Calculated properties

| crystal | symmetry | system | lab value | theory | remark | electron affinity Eea calculated with a semilocal XC functional [eV] | semilocal ionisation potential IP = E_vac − EV [eV] |
|---|---|---|---|---|---|---|---|
| Ir4Si5 | P-4c2 | (112) surface | - | r2SCAN+rVV10 | the crystal distorts in a learned potential | 4.24 | 4.65 |
| CaGa2S4 | Cccm | (011) surface | - | r2SCAN+rVV10 | - | 3.75 | 6.77 |
| HgGeS(001) slab | #11 | - | - | r2SCAN+rVV10 | the crystal distorts in a learned potential | 4.42 | 4.89 |
| AgTl4Br4F(010) slab | #71 | - | - | r2SCAN+rVV10 | about 0.5 eV more on a face of like energy; the crystal distorts in a learned potential | 3.33 | 5.42 |
| high-temperature barium metagermanate(001) slab | - | - | - | r²SCAN | - | 1.40 | 5.78 |
| CdAg2GeTe3Se(221) slab | #8 | - | - | r2SCAN+rVV10 | - | 4.85 | 5.16 |
| CaNaBr3(0001) slab | #148 | - | - | r2SCAN+rVV10 | - | 3.28 | 8.60 |
| strontium tin oxide (SrSnO3) | #194 | (10-10)-oriented surface | SrSnO3 (Pnma): ionisation energy = 7.923 eV (film, 11 nm, in situ UPS) | r²SCAN | - | 3.79 | 5.65 |